## PbSrCrBiSe6 (space group F-43m), on the lattice of BaSrCrBiSe6
GGA-PBE results
net magnetization: 0.3 μB per atom

## CrNbO₄ (chromium niobate) (space group I4̄m2), +3% biaxial strain in the (001) plane, other dimensions held
r²SCAN results
net magnetization: 0.5 μB per atom

## ZrC (zirconium carbide) (space group Fm3̄m), on the lattice of TaC
PET-MAD-S 1.6 (machine-learned potential) results
shear modulus (VRH average): 217.9 GPa
E_VRH: 548.9 GPa
elastic modulus C11: 825.5 GPa
elastic modulus C12: 158.3 GPa
elastic modulus C44: 162.7 GPa
measured: unstrained ZrC (Fm-3m): shear modulus 162 GPa, C11 470 GPa (roughly, at room temperature, from phonon dispersion curves), C12 100 GPa (roughly, at room temperature, from phonon dispersion curves), C44 160 GPa (roughly, at room temperature, from phonon dispersion curves); unstrained ZrC (cubic, Fm-3m): Young's modulus 390 GPa (300 to 700 K)

## CoMoS2Se2 (space group Cm)
rev-vdW-DF2 results
cell volume per atom: 18 A^3/atom